The (11-20) surface of Ga2PAs (space group P3m1) (5.9 Å film) was studied in HSE06@PBE, where its calculated minimum direct band gap equals 2.079 eV. Experiment gives GaP0.5As0.5 (alloy, F-43m) a smallest direct gap of 2.04 eV (polycrystal, 1e+17 carriers per cm³, 300 K, electroreflectance).
An aluminum dopant on a tin site (AlSn) (next to 5 S and 1 Se) in orthorhombic Sn2S3Se (space group Imm2) (12.5% Al-doped) was studied in LDA (remark: doubtful), where its net μ_spin per cell equals 0.048 μ_B and its maximum atom-resolved spin moment equals 0.014 μ_B.
Sc substituting for Nb (site 4 of 4) in Nb4Se7Te (space group P3m1) (1 in 12) was studied in PBE+D3(BJ), where its ΔE_sub equals -0.6 eV.
A neutral silicon-site vacancy (VSi) in monoclinic ScYSi2O7 (space group C2) (33-atom supercell) was studied in r²SCAN+D3(BJ), where its net μ_spin per cell equals 4 μ_B and its maximum atom-resolved spin moment equals 1.016 μ_B.
An indium dopant on a tin site (InSn) in A15 Ta3Sn (25% In-doped) was studied in LDA, where its cell parameter a equals 5.230 Å, its avg. dopant–NN distance (12 neighbors) equals 2.934 Å and its volumetric strain based on volume per atom equals 0.083 %.
the cubic AlN(110) surface (space group Fm-3m) (d_slab = 15.7 Å) was studied in LAK, where its IP equals 4.7 eV. Measurements on AlN (P63mc) find an ionisation energy of 9.5 eV (air-exposed epitaxial film, unchanged after sputter and anneal, synchrotron ARUPS).
Within PET-OMat-S (machine-learned potential), a neutral S vacancy in In3GaSe3S (space group P3m1) (32-atom cell, from the pure elements) (remark: doubtful: it includes the strain energy of another functional's geometry) is found to have a ΔE_f of 2.1 eV.
NiPdGeSi (space group Pm) was studied in GGA-PBEsol, where its electronic DOS in a window of about ±0.4 eV centered on the Fermi energy equals 0.297 states/eV per atom and its ΔH_mix relative to Ni2GeSi (Pmc21) and Pd2GeSi (Pmc21) equals 42.61 meV/atom.
monoclinic Fe3Pt6NiAg2 (space group C2/m) was studied in EAM (force field), where its atomic volume equals 14 Å3/atom.
Within GGA-PBE, a neutral nickel-site vacancy (VNi) in cubic Ni3RuSi8 (space group Pm-3m) (24-atom host supercell, chemical potentials taken from the elemental phases) is found to have a ΔE_f of 2.2 eV.
Within GGA-PBEsol, the (100) surface of HfTiO4 (space group C2/m) (5.0 Å film) is found to have an electron affinity of 3.3 eV.
Within PBE0@PBE, the trigonal CdZnSSe(11-20) surface (space group P3m1) (d_slab = 6.2 Å) is found to have a calculated E_gap of 3.7 eV. Measurements on Cd0.5Zn0.5S0.5Se0.5 (wurtzite, P63mc) find a band gap of 2.45 eV (film, 300 K, optical transmission).